DFT results

When the aluminum vanadium oxide Al2VO4 (C2/m) is calculated with r2SCAN+U, the maximum local magnetic moment is 2.17 μB, the net magnetization is 0.00 T and the min(E_non-FM) − EFM is -237 meV per magnetic atom.
We ran r2SCAN+rVV10 on the magnesium aluminum antimonide MgAlSb (R-3m) and found that its density is 3.90 g/cm^3, its decomposition energy ΔEd (compound minus competing phases) is 151 meV per atom, its cohesive energy (E_coh) is 2.96 eV per atom and its DOS at EF is 0.19 per eV per atom.
We ran r2SCAN+U on TlFeO(CO3) (Pnma) and found that its magnetization M is 0.00 μB per atom.
We ran DFT-r2SCAN on the nickel boride Ni5B3 (P4/mmm) and found that its magnetization M is 0.00 μB per atom.
We ran DFT-r2SCAN on BaWCu2 intermetallic (P-3m1) and found that its density is 7.74 g/cm^3, its decomposition energy ΔEd (compound minus competing phases) is 65 meV per atom, its cohesive energy (E_coh) is 4.41 eV per atom and its DOS at EF is 0.49 per eV per atom.
We ran r2SCAN+rVV10 on Mg3SiPN5 (Pna2_1) and found that its density is 3.14 g/cm^3, its decomposition energy ΔEd (compound minus competing phases) is 6 meV per atom and its cohesive energy (E_coh) is 5.05 eV per atom.
When the yttrium gold indium selenide YAu2InSe5 (P2_1/m) is calculated with r2SCAN+rVV10, the calculated minimum direct band gap is 0.64 eV.
We ran r2SCAN+U on the lithium aluminum chromium oxide Li2Al2CrO5 (C2/m) and found that its volume per atom is 8.9 Å³ per atom.
We ran DFT-PBEsol on the titanium iron gallium carbide TiFe2GaC2 (P6_3/mmc) and found that its E_form is -0.40 eV per atom.
We ran r2SCAN+rVV10 on ScTeI7 (P-1) and found that its volume per atom is 40.0 Å³ per atom.
We ran r2SCAN+U on the manganese iron molybdenum oxide Mn2FeMoO6 (Pna2_1) and found that its E_form is -1.93 eV per atom.
When the magnesium titanium oxide MgTiO2 (P6_3/mmc) is calculated with DFT-HSE06, the Young's modulus E from the HSE06 hybrid functional is 409 GPa, the shear modulus (HSE06) is 173 GPa and the elastic bulk modulus is 214 GPa.
We ran DFT-r2SCAN on the silver iridium tungsten oxide Ag2IrWO6 (P2_1/m) (remark: the magnetic order is undecided) and found that its magnetization M is 0.10 μB per atom.
When SbAs (C2/m) is calculated with r2SCAN+rVV10, the volume per atom is 27.4 Å³ per atom. As measured, SbAs (R-3m) has a volume of 25.35 Å³/atom (diffraction).
When tetragonal Fe2B (double counting: fixed, bands: r2scan, kelvin: 600) is calculated with r2SCAN+DMFT at 600 K with a fixed double counting, the magnetic-ion share of the DMFT DOS at the gap edge where that share is smaller (0 if gapless or if a wide band sets the gap) is 0.00 %.
We ran G₀W₀@HSE06 on Cu2ZnMn(AsO4)2 (C2/m) (start: HSE06) and found that its G0W0 quasiparticle band gap with an HSE06 starting point is 1.99 eV, its minimum spin-conserving direct band gap (HSE06+G0W0) is 2.15 eV, its splitting between majority- and minority-spin conduction band edges in HSE06-based G0W0 is 0.00 eV and its splitting between majority- and minority-spin valence band edges in HSE06-based G0W0 is 0.00 eV.